Simulation summary

Crystal	Symmetry	Case	measured	Theory	Remark	Result
GeO<sub>4</sub>Sn	P2<sub>1</sub>/c	+1.6% (001) biaxial strain	-	rigid-ion Morse (force field)	-	strain energy 7.537 meV per atom; mean in-plane stress (negative in compression) 6.887 GPa
Co<sub>2</sub>NiPdSi<sub>8</sub>	C2/m	-	-	GFN1-xTB (tight binding)	without LO-TO splitting	highest Γ-point phonon frequency 371 cm-1
indium monotelluride	P6<sub>3</sub>/mmc	-	InTe (I4/mcm): formation enthalpy -17.2 kcal/mol (298 K)	r2SCAN meta-GGA	-	formation energy from the elements -0.38 eV/atom
cubic silver oxide	Pn-3m	-2.4% biaxial (001) strain at constant perpendicular cell length	unstrained Ag2O (Pn-3m): band gap 1.34 eV (powder, UV-Vis diffuse reflectance)	B3LYP	-	computed band gap 1.64 eV